With DFT-PBE, we obtain for ordered BeS0.8Te0.2 [I-4m2] a m_e* of 0.41 mₑ.
With DFT-r2SCAN, we obtain for Ge7Se6Te [C2/m] (remark: doubtful: it includes the strain energy of another functional's geometry) a formation enthalpy of -0.11 eV per atom.
With PET-MAD-S 1.6 (machine-learned potential), we obtain for ordered HgSe0.25Te0.75 [I-42m] an elastic stiffness coefficient c44 of 19.55 GPa, a Hill-averaged Poisson ratio of 0.365, a longitudinal sound velocity v_l (polycrystalline) of 2.692 km s⁻¹, a transverse acoustic velocity v_T in polycrystalline form of 1.240 km s⁻¹ and a θ_D from elastic constants of 128.3 K.
As measured, RbPbI3 (Pnma) has an electronic permittivity of 4.82 (film, refractive index from interference). Calculations on cubic perovskite rubidium lead iodide with DFT-PBE (remark: doubtful) yield an average ε_∞ of 5.264 and an isotropically averaged refractive index n(λ → ∞) of 2.294.
Calculations on ordered InP0.5As0.5 [I-42d] (+1.5% uniaxial strain parallel to [001]) with DFT-PBE yield an a-axis lattice constant of 6.041 Å, a c of 12.31 Å, a mass per unit volume of 4.962 g/cm^3, a mean NN distance of 2.613 Å, a shortest As–neighbor distance in the first coordination shell of 2.673 Å and a distance from As to its farthest first-shell neighbor of 2.673 Å.
Experimentally, SiP2 (Pa-3) has a volume of 15.28 Å³/atom (diffraction). Calculations on cubic silicon diphosphide with PBE+D3 yield a V/N of 15.6 A^3/atom.
With Stillinger-Weber (force field), we obtain for ordered Hg0.25Zn0.75S [Pm] ((010) plane strained biaxially by +2%) (remark: without LO-TO splitting) a highest phonon wavenumber at q = 0 (without LO–TO splitting) of 454 1/cm.
Calculations on ZrNbSi2 [P21/m] with DFT-PBEsol yield a ⟨d_NN⟩ (Nb site, 7-fold coordination) of 2.685 Å.
With DFT-PBEsol, we obtain for CrTiCN [Cm] ((001) plane strained biaxially by -1.5%) a density of states N(E) averaged over approximately E_F ± 0.4 eV of 0.432 states/eV per atom, a maximum local spin moment of 1.630 μ_B, a total energy per atom referenced to zero strain of 8.144 meV per atom and an average in-plane stress (σ_xx + σ_yy)/2 (tensile > 0) of -9.588 GPa.
With DFT-PBEsol, we obtain for spinel MgNi2O4 a mass per unit volume of 4.977 g/cm^3, a mean NN distance of 1.944 Å, an a-axis lattice constant of 8.188 Å and a ⟨d_NN⟩ (Mg site, 4-fold coordination) of 1.970 Å.
With DFT (LDA), we obtain for Hg3STe2 [P3m1] (+0.75% uniaxial strain parallel to [0001]) a V/N of 30.6 A^3/atom.
With DFT-PBEsol, we obtain for ordered CaBr1.5Cl0.5 [Pm] (+2.4% uniaxial strain parallel to [001]) a calculated smallest valence-to-conduction band gap at the same k-point of 4.494 eV.
Calculations on rocksalt zirconium nitride (biaxially strained by +4.5% in the (110) plane, cell otherwise fixed) with SevenNet-l3i5 (machine-learned potential) yield a lowest Γ-point phonon frequency excluding acoustic modes (imaginary reported as negative) of 303.5 1/cm.
Calculations on ordered Al0.5In0.5 [P4/mmm] with DFT-PBE yield an incompressibility of 47 GPa.
With TPSS, we obtain for W3Pt2Si4 [C2/m] a density of states N(E) averaged over approximately E_F ± 0.2 eV of 0.493 states/eV per atom.
Calculations on TiVO4 [Pmc21] with DFT-PBEsol yield a magnetic moment of 0.17 μB/atom.
Calculations on an atomically thin sheet of ordered Hf0.5Zr0.5S2 with optB86b-vdW yield a calculated E_g of 1.19 eV.
Experimentally, ZnO (P63mc) has a band gap of 3.2 eV (300 K). Calculations on zinc oxide with GW (G0W0@PBE) yield a calculated smallest valence-to-conduction band gap at the same k-point of 1.692 eV.
Calculations on In3GaAl2P6 [P3m1] (+1.12% [11-20]/[0001] shear strain) with HSE06@PBE yield a calculated E_g of 1.61 eV.
In the lab, unstrained AlAs (F-43m) shows an electronic permittivity of 8.16. With DFT-PBE, we obtain for aluminum arsenide ((110) plane strained biaxially by -4.5%) a lowest Γ-point phonon frequency excluding acoustic modes (imaginary reported as negative) of 361.7 1/cm and an average ε_∞ of 9.464.
With DFT-PBE, we obtain for CaPbZrHfO6 [I-4] (remark: doubtful: it includes the strain energy of another functional's geometry) a formation enthalpy of -2.86 eV per atom.
Calculations on TiNbInC [P63mc] with SevenNet-0 (machine-learned potential) yield a V/N of 15.6 A^3/atom.
With WC, we obtain for SnWTe4 [P2/m] a density of states N(E) averaged over approximately E_F ± 0.2 eV of 0.541 states/eV per atom.
With vdW-DF-C09, we obtain for SrPbZrRuO6 [I-4] a magnetic moment of 0.20 μB/atom.
Calculations on BaCuSnO4 [I4mm] (at 8 GPa) with DFT (LDA) (remark: doubtful) yield a density of states N(E) averaged over approximately E_F ± 0.2 eV of 0.166 states/eV per atom.
With DFT-PBEsol, we obtain for an atomically thin sheet of scandium aluminate (remark: without LO-TO splitting) a highest phonon wavenumber at q = 0 (without LO–TO splitting) of 800 1/cm.
Calculations on SrCu2As2 [P-3m1] with DFT (LDA) yield a V/N of 19.7 A^3/atom.
Calculations on PdAuSn8 [C222] (+1.6% uniaxial strain along [010], other dimensions held) with DFT-PBE yield a calculated E_g of 0.00 eV.
Calculations on Pt5Al3 [Pbam] ((001) plane strained biaxially by +1.2%) with MEAM (force field) yield a total energy per atom referenced to zero strain of 3.378 meV per atom and an average in-plane stress (σ_xx + σ_yy)/2 (tensile > 0) of 3.036 GPa.
Calculations on ordered Cd0.25Zn0.75 [Pmm2] (-0.8% uniaxial strain parallel to [010]) with MACE-MPA-0 (machine-learned potential) yield a V/N of 17.0 A^3/atom.
Calculations on InB7N8 [Cmm2] with GFN1-xTB (tight binding) (remark: doubtful: it relaxed to a cell whose proportions differ from the given one's by over 8%) yield a m_e* of 1.27 mₑ.
Calculations on Ni3Fe [I4/mmm] with DFT-PBE yield a mass per unit volume of 8.664 g/cm^3, a mean NN distance of 2.505 Å, an a-axis lattice constant of 3.543 Å, a c of 7.082 Å and a smallest separation between any nickel atom and another atom of 2.505 Å.